Simulation summary

CoZn7Cd24O32 (Cm, #8) by r²SCAN → volume 15.0 Å³ per atom
AgCuCa2 (Amm2, #38) by r2SCAN+rVV10 → volume 24.9 Å³ per atom
Al4Mn13Bi2Ge2O28 (C2/m, #12) by r2SCAN+U → volume 12.0 Å³ per atom
DySbTe3 (R3m, #160) by r2SCAN+rVV10 → volume 33.2 Å³ per atom
Al28Nb14C35F (R3, #146), spin polarization neglected by r²SCAN → volume 11.2 Å³ per atom
low-temperature tetragonal CoLa2O4 by r²SCAN → volume 13.8 Å³ per atom [measured: CoLa2O4 (Cmce): volume = 13.50 Å³/atom (diffraction)]
Pb2Ag5O6 (P-31m, #162) by r²SCAN → volume 15.3 Å³ per atom [measured: volume = 15.13 Å³/atom (diffraction)]
GaPt3Sc4 (R-3m, #166) by r²SCAN → volume 18.0 Å³ per atom
Y2Ir3Al5 (Ibam) by r²SCAN → volume 17.8 Å³ per atom
Ni2Dy3B2N3 (I4/mmm, #139) by r²SCAN → volume 12.0 Å³ per atom
Cu2WO4 (P-1) by r²SCAN → volume 12.5 Å³ per atom [measured: Cu2WO4 (P1): volume = 12.58 Å³/atom (diffraction)]
InBa3As3 (Cmce, #64) by r2SCAN+rVV10 → volume 34.2 Å³ per atom [measured: InBa3As3 (Pnma): volume = 32.86 Å³/atom (diffraction)]
Rh15CoNi8O32 (Cm, #8) by r2SCAN+U → volume 11.0 Å³ per atom
Hg24Zn7RuSe32 (Fmm2) by r2SCAN+rVV10 → volume 27.2 Å³ per atom
Bi4TeS5 (Cm) by r2SCAN+rVV10 → volume 27.9 Å³ per atom
Cu7TlGe8O8N8 (Cm, #8) by r2SCANh → volume 13.6 Å³ per atom
Pd4DyAs3 (P4/mmm, #123) by r²SCAN → volume 17.9 Å³ per atom
ZnLa2O2 (I4/mmm, #139) by r²SCAN → volume 21.9 Å³ per atom
brizziite (sodium antimonate) by r²SCAN → volume 13.0 Å³ per atom [measured: volume = 12.92 Å³/atom (diffraction)]
Mo8Y3NdO30 (P1, #1) by HSE06 → volume 16.5 Å³ per atom
In5PdY (P4/mmm, #123) by r²SCAN → volume 23.3 Å³ per atom
LiPdAg3 (I4mm) by r2SCAN+rVV10 → volume 15.4 Å³ per atom
ZnPt5P (P4/mmm, #123) by r²SCAN → volume 15.0 Å³ per atom
Sr3Pd4Sb4 (Immm) by r²SCAN → volume 23.9 Å³ per atom